Comparing methods with experiment: Debye temperature

UIr2 (Fd-3m)
- calculated, PBEsol+D3(BJ): 308.4 K
- calculated, r2SCAN: 290 K
- calculated, PBEsol: 296.9 K
- expt.: 227 K (polycrystal, calorimetric, T^3 term of the specific heat)

chalcopyrite CdGeP2
- calculated, PET-OMAD-S (machine-learned potential): 317.4 K
- calculated, PBEsol: 334 K
- calculated, r2SCAN: 344.4 K
- calculated, HSE06: 348.2 K
- calculated, SevenNet-0 (machine-learned potential): 253 K
- expt.: 340 K (chalcopyrite)

andradite (Ca3Fe2Si3O12)
- calculated, r2SCAN+U: 712 K
- expt.: 721 K (from elastic constants, measured elastic constants)

alpha-PdSn2
- calculated, r2SCAN: 224 K
- expt.: 172.2 K (tetragonal, calorimetric, low-temperature heat capacity)